{"formula": "ZnMnO3", "sg": "R-3", "xc": "r²SCAN+rVV10", "volume [Å³ per atom]": 9.6}
{"formula": "pyrite-type SnO2", "sg": "Pa-3", "xc": "r2SCAN", "volume [Å³ per atom]": 11.1, "experimental value": "SnO2 (P42/mnm): volume = 11.91 Å³/atom (diffraction)"}
{"formula": "beta-LiGaO₂", "xc": "HSE06", "volume [Å³ per atom]": 10.8, "experimental value": "volume = 10.75 Å³/atom (diffraction)"}
{"formula": "Cs₂Al₂As₂O₇", "sg": "Imm2, orthorhombic", "xc": "r²SCAN+rVV10", "volume [Å³ per atom]": 18.5}